First-principles data

## Ga₂SiTe (I-42d, #122)
r2SCAN+rVV10 results
theoretical slope of the minimum direct gap vs. ln(V/V0): 1.69 eV
bulk modulus of elasticity: 59.5 GPa

## Ba₂YTaO₆ (I4/m, #87)
r2SCAN results
theoretical slope of the minimum direct gap vs. ln(V/V0): -3.53 eV
bulk modulus of elasticity: 146 GPa
experimental value: Ba2YTaO6 (Fm-3m): bulk modulus = 157 GPa (powder, synchrotron X-ray diffraction in a diamond anvil cell)

## Sr₃Fe₂TeO₉ (P-3m1, #164)
r2SCAN+U results
theoretical slope of the minimum direct gap vs. ln(V/V0): -4.61 eV
volume scaling exponent of the magnetic moment: 0.03
bulk modulus of elasticity: 151 GPa

## C₁₀H₁₂Cl₂N₂Si (C2/c, #15)
r2SCAN+rVV10 results
theoretical slope of the minimum direct gap vs. ln(V/V0): 1.28 eV
bulk modulus of elasticity: 12.3 GPa

## spherocobaltite (CoCO₃)
r2SCAN+U results
theoretical slope of the minimum direct gap vs. ln(V/V0): 0.51 eV
volume scaling exponent of the magnetic moment: 0.07
bulk modulus of elasticity: 128 GPa
experimental value: bulk modulus = 125 GPa (calcite structure, powder, 300 K, high-pressure energy-dispersive XRD)

## C₅H₇BClNO₂ (Pc, #7)
r2SCAN+rVV10 results
theoretical slope of the minimum direct gap vs. ln(V/V0): 0.26 eV
bulk modulus of elasticity: 15.9 GPa

## GaGeAsS (P3m1, #156)
r2SCAN+rVV10 results
theoretical slope of the minimum direct gap vs. ln(V/V0): 4.30 eV
bulk modulus of elasticity: 25.0 GPa

## PdAuF₆ (P-1, #2)
r2SCAN results
theoretical slope of the minimum direct gap vs. ln(V/V0): 0.02 eV
volume scaling exponent of the magnetic moment: 0.09

## CuAl₂Cl₈ (P2₁/c, #14)
r2SCAN+rVV10 results
theoretical slope of the minimum direct gap vs. ln(V/V0): 2.13 eV
volume scaling exponent of the magnetic moment: 0.05
bulk modulus of elasticity: 10.9 GPa

## NiSb2O4 (P42/mbc)
r2SCAN+U results
theoretical slope of the minimum direct gap vs. ln(V/V0): 3.83 eV
volume scaling exponent of the magnetic moment: -0.01
bulk modulus of elasticity: 64.4 GPa

## Y₃BO₆ (Cmc2₁, #36)
r2SCAN results
theoretical slope of the minimum direct gap vs. ln(V/V0): 1.01 eV
bulk modulus of elasticity: 146 GPa

## Ba2HfTiN4 (P4mm)
r2SCAN results
theoretical slope of the minimum direct gap vs. ln(V/V0): 1.07 eV
bulk modulus of elasticity: 107 GPa